First-principles data

According to r2SCAN, from the Fermi surface, Fe2Ni5Ga (space group #69) has a directionally averaged Drude plasma energy of 5.36 eV.
At the G0W0@r2SCAN level, SbTeS2 (space group P1) shows a computed E_g^G₀W₀ of 1.22 eV.
At the DFT (r2SCAN) level, Ni2FeSe4 (space group #12) shows a bulk elastic modulus of 68 GPa.
According to DFT (r2SCAN), Ag2MgSiS4 (space group #7) has a V/N of 22 A^3/atom.
At the DFT (r2SCAN) level, SrCa11(O2)6F12 (space group #1) shows a heat of formation of -3.2 eV/atom.
At the DFT (r2SCAN) level, TiMo3As4 (10-1) (space group #6) (remark: on the first side of (10−1), with the saddle 0.64 eV below the gas) shows a r2SCAN activation energy for H2O dissociation from the gas phase of 0.00 eV.
At the r2SCAN, with faces that a learned potential relaxed and DFT didn't level, Sr3SeO6 (space group #148) (face: (0 0 1)) shows a nanoparticle formation energy ΔE_f at a size of 5 nm, using slab models relaxed only with a machine-learned interatomic potential of -2.179 eV/atom.
At the DFT (r2SCAN) level, interstitial N in Co2AlSi2 (space group P-3m1) shows a binding energy of a single interstitial N atom of -0.95 eV, a V(host + one N atom) − V(host) of 8.2 Å^3 and a N-induced change in net cell magnetic moment (one atom added) of 0.00 Bohr magnetons.
At the DFT (r2SCAN) level, the (100) surface of Rb2TiO(P2O7) (space group #62) shows an adsorption energy of atomic hydrogen on a surface anion of 0.66 eV.
At the DFT (r2SCAN) level, RbScO2 (10-14) (space group #166) shows an E_vac − E_VBM of 3.7 eV.
At the DFT (r2SCAN) level, SmCo9Si2 (space group #141) shows a volumetric mass density of 8.25 g/cm^3, a formation energy with respect to competing phases of 96 meV atom⁻¹ and a total density of states (TDOS) at E_F of 0.70 per eV per atom.
According to DFT (r2SCAN), LiPd5Cu2 (space group #139) has a V/N of 14 A^3/atom.
At the r2SCAN+rVV10 level, RuIn15Sb8P8 (space group #5) shows a heat of formation of -0.2 eV/atom.
According to DFT (r2SCAN), AuAl31 (211) (space group #221) has a specific surface energy of 1.1 J m⁻².
According to DFT (r2SCAN), the (010) surface of Zr2Zn3Al (space group Pmm2) has a specific surface energy of 1.9 J m⁻².
At the DFT (r2SCAN) level, AcPt2In (space group Pnma) shows a computed E_gap of 0.0 eV.
At the G0W0@r2SCAN level, Pb3TeSe2 (space group P-3m1) (against: GaAs) shows a computed E_g^G₀W₀ of 0.96 eV.
According to DFT (r2SCAN), Ho2Al3 (100) (space group #43) has a WF of 3.6 eV.
Measurements on Cu3Sn (Pmmn) find a bulk modulus of 113.8 GPa (ultrasonic pulse-echo). At the r2SCAN+rVV10 level, Cu3Sn (space group #194) shows a bulk elastic modulus of 132 GPa.
Experiment gives Sr3Al2O6 (Pa-3) a band gap of 6.3 eV. At the hybrid DFT (HSE06) level, Sr3Al2O6 (space group #139) shows a computed E_g^dir of 3.86 eV and a bandgap calculated with spin–orbit coupling (SOC) of 3.65 eV.
At the hybrid DFT (HSE06) level, B2O3-I shows a computed E_g^dir of 8.72 eV.
At the r2SCAN+U+rVV10 level, the (010) surface of BaV3O8 (space group P21/m) shows a specific surface energy of 0.8 J m⁻².
According to DFT (r2SCAN), Sc2SeS2 (space group C2/m) has a computed E_g^dir of 1.44 eV.
At the an optimally tuned hybrid with spin-orbit coupling level, BiAuO3 (space group Pnma) shows a computed E_gap of 2.1 eV.